Pb3SnO4 (I4mm), two-dimensional structure, 2 layers by PBE0@PBE → computed Eg 3.03 eV
SnTiPbSrO6 (F-43m) by PBEsol → computed Eg 2.86 eV
Ca4Se3SO12 (Pm) by HSE06@PBE → computed Eg 5.33 eV
Sn3Se5S (R3), two-dimensional structure, 1 layer by HSE06@PBE → computed Eg 1.48 eV [experimental value: bulk Sn3Se5S (alloy, P-3m1): optical gap 1.41 eV (300 K, piezoreflectance)]
InNbO4 (P2/c), (001) surface, 7.7 Å film by HSE03 → computed Eg 3.82 eV
Zn5CdO6 (P3m1) by r2SCAN → computed Eg 0.61 eV
(110) Ga2InAs3 surface (Cmc2_1), 4.0 Å film by PBE → computed Eg 1.93 eV
theta-Al2O3 (C2/m) by PBE → computed Eg 4.68 eV [experimental value: band gap 7.4 eV (θ)]
PtPdSe2S2 (P-1) by HSE06 → computed Eg 1.29 eV
(0001) W4Nb surface (R-3m), 4.6 Å film by PBE → computed Eg 0.00 eV
(11-20) O2-LCO surface, 5.6 Å film by PBEsol → computed Eg 0.00 eV
Ca3NAs (Pnma) by HSE06@PBE → computed Eg 1.93 eV